Calculated properties

compound; space group; case; method; remark; result; expt.
orthorhombic AuCuSn2 intermetallic; Pmma; -; PET-MAD-S 1.6 (machine-learned potential); -; formation energy from the elements -0.03 eV/atom; -
orthorhombic MnCoPt2Pd2Ni2; Pmmm; superlattice, 2/2 stacking; vdW-DF2; -; net spin moment 1.02 μB per atom; -
MoWS2Se2; P-6m2; 1 + 1 superlattice; vdW-DF-cx; -; calculated band gap 0.60 eV; MoWS2Se2 (alloy, P63/mmc): optical gap 1.74 eV (nanostructure, UV-Vis absorbance)
orthorhombic TiNbSiGe; Pmm2; -; PET-OMat-S (machine-learned potential); doubtful: it relaxed to a cell whose proportions differ from the given one's by over 8%; volume per atom 16.2 Å³ per atom; -
monoclinic CsK3Hg4Sb4 (cesium potassium mercury antimonide); P2/m; -; PBE; -; formation energy from the elements -0.37 eV/atom; -
tungsten(IV) selenide; -; 2D sheet, two monolayers stacked with a 180° twist, selenium above tungsten; LDA; -; adhesion energy between the two layers 0.217 J/m^2; -
cubic antiperovskite Sr3SnO; -; -; PBEsol; -; volume per atom 26.4 Å³ per atom; -
tetragonal BaSrZrSnO6; P4/mmm; superlattice, 2/2 stacking; HSE06@PBE; -; calculated band gap 3.67 eV; -
hexagonal titanium monoaluminide; P-6m2; superlattice, 1/1 stacking; PBE; -; volume per atom 16.7 Å³ per atom; -
WSeTe; -; 2D sheet, parallel bilayer, Te-on-Se stacking; PET-MAD-S 1.6+D3(BJ) (machine-learned potential); -; adhesion energy between the two layers 0.296 J/m^2; -
tetragonal WGeSi; I4mm; -; r²SCAN; doubtful: it includes the strain energy of another functional's geometry; formation energy from the elements -0.07 eV/atom; -
tetragonal gallium orthophosphate; I-4; -; HSE06@PBE; -; calculated band gap 6.75 eV; GaPO4 (P3121): band gap 7.1 eV
monoclinic ordered Hf0.5Ti0.5Si; P21/c; superlattice, 2/2 stacking; PBE; -; density of states within about 0.4 eV of the Fermi energy 0.359 states/eV per atom; -
Zn2PBr; -; 2D sheet, two monolayers stacked with a 180° twist, bromine above phosphorus; RPBE; -; calculated lowest direct bandgap 0.303 eV; -
hexagonal ordered W0.5Mo0.5S2; P-6m2; -; rVV10; -; "C44 14.12 GPa; Poisson's ratio (Voigt–Reuss–Hill average) 0.238"; -
tungsten disulphide; -; 2D sheet; r²SCAN; doubtful: it includes the strain energy of another functional's geometry; formation energy from the elements -0.93 eV/atom; -
tetragonal La2AlGaO6 (lanthanum aluminum gallium oxide); P4/mmm; superlattice, 1/1 stacking; SevenNet-l3i5 (machine-learned potential); -; "Voigt–Reuss–Hill shear modulus 104.2 GPa; Young's modulus E in the Hill approximation 263.3 GPa"; -
ordered In0.5Ga0.5S; -; 2D sheet, two monolayers stacked with a 180° twist, sulfur above gallium; PBE+D3; doubtful; CBM depth below vacuum 4.26 eV; -
trigonal Zn4TeSSe2; P3m1; superlattice, 1/1 stacking; PET-MAD-S 1.6 (machine-learned potential); -; formation energy from the elements -0.80 eV/atom; -
orthorhombic TaWMo2P4 (tantalum tungsten molybdenum phosphide); Pmm2; -; MS2; -; density of states within about 0.4 eV of the Fermi energy 0.423 states/eV per atom; -
rhombohedral Yb2RbTlS2Se2; R3m; superlattice, 1/1 stacking; PBEsol; -; density of states within about 0.4 eV of the Fermi energy 1.337 states/eV per atom; -
β-W-type Nb3In; -; -; r²SCAN; -; density of states within about 0.4 eV of the Fermi energy 1.249 states/eV per atom; -
tetragonal Mn2Co2SbAs; P-4m2; superlattice, 2/2 stacking; r²SCAN; doubtful; net spin moment 1.01 μB per atom; -
tetragonal chromium disulfide; I-42d; -; PBE; -; volume per atom 24.6 Å³ per atom; -